Simulation summary

compound	space group	case	theory	remark	result	experimental value
LiVPd2	P4/mmm, #123	-	mBEEF	-	heat of formation -0.40 eV/atom	-
VN	P-62m	on the lattice of TiN	PBEsol+DMFT	-	calculated E_g 0.00 eV	unstrained VN (NaCl type, Fm-3m): band gap = 0 eV (a metal, no gap)
CaLaGa2Si2	P-3m1, #164	-	HSE	-	V/N 22.2 Å^3/atom	-
Fe2CoGe	P4/mmm, #123	+1% biaxial strain parallel to (100)	HISS	-	density of states N(E) averaged over approximately E_F ± 0.2 eV 0.279 states/eV per atom; spin polarization near the Fermi level -16.98 %; largest local spin magnetic moment μ_spin 3.295 μB; strain energy -1.726 meV/atom; half-trace of the in-plane stress tensor (compression negative) 1.140 GPa	-
Fr2KYBr6	Fm-3m, #225	-	GGA-PBEsol	-	Voigt–Reuss–Hill shear modulus 4.86 GPa; VRH-averaged elastic modulus E 13.18 GPa; elastic tensor component C11 37.15 GPa; elastic tensor component C12 4.36 GPa; elastic tensor component C44 1.46 GPa	-
HfSn3S4Se4	P3m1	-	DFT-LDA	doubtful: it includes the strain energy of another functional's geometry	heat of formation -0.68 eV/atom	-
RbScTe2	P63/mmc, #194	-	GGA-PBEsol	doubtful	direction-averaged optical dielectric constant 8.480; Tr(κ_L)/3 at 300 K 2.490 W/mK; basal-plane (⊥ c) lattice thermal conductivity at T = 300 K 2.728 W/mK; phonon thermal conductivity along the c-axis at 300 K 2.013 W/mK; mean κ_lat of the monoisotopic crystal at T = 300 K 2.518 W/mK; mean long-wavelength refractive index 2.912	-
Sc5Rh	C2/m, #12	-	r²SCAN	-	calculated E_g 0.00 eV	-
TaAl	P213	-	r²SCAN	-	calculated density 10.08 g cm⁻³; mean distance to the closest neighbouring atom 2.684 Å; cell length a 5.155 Å; average nearest-neighbor distance at the 13-coordinate Al site 2.957 Å	-
Au2AgZn	P4/mmm	-	MS-B86bl	-	V/N 16.3 Å^3/atom	-
strontium pernitride	I4/mmm, #139	-	r2SCAN+D3(BJ)	-	calculated E_g 0.00 eV	-
CaGaH5	P21, #4	+3% biaxial strain parallel to (001)	DFT-LDA	-	V/N 10.1 Å^3/atom	-
MgHgTeSe	Pmm2, #25	-	MS0	-	excess enthalpy over a mechanical mixture of P-4m2 MgHgTe2 and P-4m2 MgHgSe2 12.66 meV/atom	-
Sc4TiVPt6	C2/m, #12	-	rMS-RPBEl	-	net spin moment 0.25 Bohr magnetons per atom	-
lithium indium disulfide	P-4m2, #115	-	PET-OMat-S (machine-learned potential)	-	Voigt–Reuss–Hill shear modulus 17.60 GPa; VRH-averaged elastic modulus E 45.94 GPa; elastic tensor component C11 81.36 GPa; elastic tensor component C12 16.08 GPa; elastic tensor component C13 28.81 GPa; elastic tensor component C33 48.42 GPa	-
Rb4SeS5	Cm, #8	-	r²SCAN	-	average electron effective mass 0.61 m_0	-
Cu2InAlTe4	I-4, #82	-	optB88-vdW	-	heat of formation -0.24 eV/atom	-
InSiS3	C2/m	-	rVV10	-	mean Si–neighbor distance (4 nearest neighbors) 2.183 Å	-
Mo2Rh3Ni	P-6m2, #187	-	PET-OMat-S (machine-learned potential)	-	bulk modulus B_0 226 GPa	-
Mg3HgSe4	P-43m, #215	+2.4% (111) biaxial strain, out-of-plane dimension fixed	GGA-PBEsol	-	strain energy 10.10 meV/atom; half-trace of the in-plane stress tensor (compression negative) 2.430 GPa	-
NbV2C2	R-3m, #166	-	r²SCAN	-	calculated density 6.533 g cm⁻³; mean distance to the closest neighbouring atom 2.058 Å; cell length a 3.022 Å; length of lattice vector c 21.10 Å; average nearest-neighbor distance at the 6-coordinate Nb site 2.234 Å	-
W3Rh5	Amm2, #38	-	GGA-PBEsol	-	density of states N(E) averaged over approximately E_F ± 0.2 eV 0.790 states/eV per atom; Voigt–Reuss–Hill shear modulus 164.3 GPa; VRH-averaged elastic modulus E 420.6 GPa; VRH Poisson's ratio 0.280; longitudinal wave speed c_L in a polycrystal 5.866 km/s; polycrystalline shear wave velocity 3.243 km/s	-
RbHgInF6	P312, #149	-	N12	-	minimum optical phonon frequency ω_min at the Γ point (imaginary modes negative) 51.60 cm⁻¹	-
Nb3Pd2	I4/mmm, #139	-3% biaxial strain parallel to (001)	HSE	-	calculated E_g 0.00 eV	-
Tl2TaSI5	I4mm	-	MACE-MPA-0 (machine-learned potential)	doubtful: it relaxed to a cell whose proportions differ from the given one's by over 8%	V/N 47.2 Å^3/atom	-
Cs2KRbAg2P2	Pm, #6	-	r²SCAN	-	calculated density 4.277 g cm⁻³; mean distance to the closest neighbouring atom 2.989 Å; cell length a 6.409 Å; unit cell dimension b 6.149 Å; length of lattice vector c 6.873 Å; angle between the a and c axes of the conventional cell 106.7 degrees	-
Ni5Al3	Cmmm	+2% biaxial strain in the (100) plane	EAM (force field)	doubtful: it relaxed to a cell whose proportions differ from the given one's by over 8%	minimum optical phonon frequency ω_min at the Γ point (imaginary modes negative) 92.94 cm⁻¹	-
In4AsSb3	Amm2	-	LAK	-	calculated E_g 0.00 eV	-
wurtzite zinc monosulfide	P63mc, #186	-	PBEsol+D3	-	V/N 19.1 Å^3/atom	volume = 19.81 Å³/atom (diffraction)
RhPd2Sn	P4/mmm	-	HSE	-	heat of formation -0.52 eV/atom	-
RuCuZnSn	F-43m	-	GGA-PBEsol	-	density of states N(E) averaged over approximately E_F ± 0.2 eV 0.517 states/eV per atom; mean carrier speed at the Fermi energy 5.929 10⁵ m/s	-
wakefieldite (yttrium vanadate)	-	-	G0W0+BSE	-	lowest direct exciton binding energy 1.081 eV; lowest bright exciton energy 4.585 eV; n(589 nm) with excitonic effects 2.049	refractive index = 1.97 (at 800 nm)